DFT results

Compound & Space group & Case & Functional & Result & measured \\
\hline
Sr$_{4}$RuIrO$_{8}$ & C2/m, monoclinic & -3% biaxial strain in the (010) plane & PBEsol & longest distance from Ru to its first shell of neighbours 2.015 Å; strain normal to the (010) plane 2.584 % & - \\
MgPdO$_{2}$ & Pmna, orthorhombic & - & PBE & bulk modulus 133 GPa & - \\
rock-salt BaTe & Fm-3m & -2.4% uniaxial strain along [001] & PBE & density 5.031 g/cm³; mean distance to the nearest neighbour 3.459 Å; shortest distance from Ba to its first shell of neighbours 3.459 Å; longest distance from Ba to its first shell of neighbours 3.555 Å; mean transverse strain 0.296 % & unstrained BaTe (Fm-3m): density 5.13 g/cm³ (298 K) \\
CrOCl & - & 2D sheet, +1.6% biaxial strain in its plane & RPBE+U & net moment 1.00 μB/atom & - \\
NbSe$_{2}$Br$_{2}$ & C2/m, monoclinic & +3.6% biaxial strain in the (001) plane, other dimensions held & PBE+D3(BJ) & calculated band gap 0.64 eV & - \\
Pb2ZrTiO6 & P4mm & - & B3LYP & calculated band gap 4.11 eV & - \\
monoclinic HfO$_{2}$ & - & -3% uniaxial strain along [001] & PBE & calculated smallest direct gap 4.350 eV & unstrained HfO2 (monoclinic, P21/c): smallest direct gap 5.61 eV (powder, 300 K, diffuse reflectance) \\
Cd$_{3}$Be$_{3}$S$_{5}$Se & P3m1, trigonal & - & GLLB-SC & calculated smallest direct gap 3.031 eV & - \\